Calculated properties

## CuCo9Fe6 (space group Pm-3m, cubic), double counting: fixed, kelvin: 600
PBEsol+DMFT at 600 K with a fixed double counting results
magnetic-ion contribution to the states at the poorer edge of the DMFT gap (0 if there is no gap or a wide band sets it): 0.0 %

## SnHgNa2Te4 (space group I-42m, tetragonal)
hybrid DFT (HSE06) results
calculated min. direct gap: 1.02 eV
density: 5.76 g/cm³
energy relative to the most stable decomposition products: 28 meV/atom

## LiYF4 (space group I41/a)
DFT (r2SCAN) results
volume per atom: 11.9 A^3/atom
experiment: volume = 11.93 Å³/atom (diffraction)

## NaYCu2O4 (space group P4/mmm)
DFT (r2SCAN) results
maximum local magnetic moment: 0.48 Bohr magnetons
magnetization: 0.00 T
energy gain of the FM state over the most stable alternative spin configuration: -42 meV per magnetic atom

## V2SnC MAX phase (space group P63/mmc)
DFT (PBE) results
formation enthalpy: -0.35 eV per atom

## Na2FeO4 (space group Fd-3m)
DFT (r2SCAN) results
net magnetization: 0.00 Bohr magnetons per atom

## fergusonite-type TaEuO4
DFT (r2SCAN) results
density: 8.64 g/cm³
energy relative to the most stable decomposition products: -42 meV/atom
cohesive energy E_c: 6.84 eV per atom

## FeAs2 (space group Pnnm, orthorhombic)
hybrid DFT (HSE06) results
calculated band gap: 1.31 eV
experiment: band gap = 0.2 eV (marcasite/loellingite type, 300 to 550 K, thermal gap, from slope Eg/2kT, resistivity vs temperature)

## 3R-ZrCl2 (space group R3m, rhombohedral)
hybrid DFT (HSE06) results
calculated min. direct gap: 2.04 eV

## TaRbF5 (space group C2/c, monoclinic)
r2SCAN+rVV10 results
net magnetization: 0.00 Bohr magnetons per atom

## Nb3TaTi2 (space group P4mm, tetragonal)
DFT (PBE) results
shear elastic modulus: 24 GPa
modulus of elasticity in tension: 69 GPa

## Na3Bi3V2O10 (space group Amm2)
r2SCAN+U results
formation enthalpy: -1.85 eV per atom

## NiLuH3 (space group Cmcm, orthorhombic)
DFT (r2SCAN) results
density: 9.13 g/cm³
energy relative to the most stable decomposition products: -1 meV/atom
cohesive energy E_c: 3.75 eV per atom
total density of states (TDOS) at E_F: 0.23 per eV per atom

## K2BeS2O8 (space group P1, triclinic)
hybrid DFT (HSE06) results
net magnetization: 0.00 Bohr magnetons per atom

## NiSnO2(OH)2 (space group Pc)
hybrid DFT (HSE06) results
calculated band gap: 3.73 eV

## KAgO (space group I4/mmm)
DFT (PBE) results
volume per atom: 23.1 A^3/atom
experiment: volume = 22.40 Å³/atom (diffraction)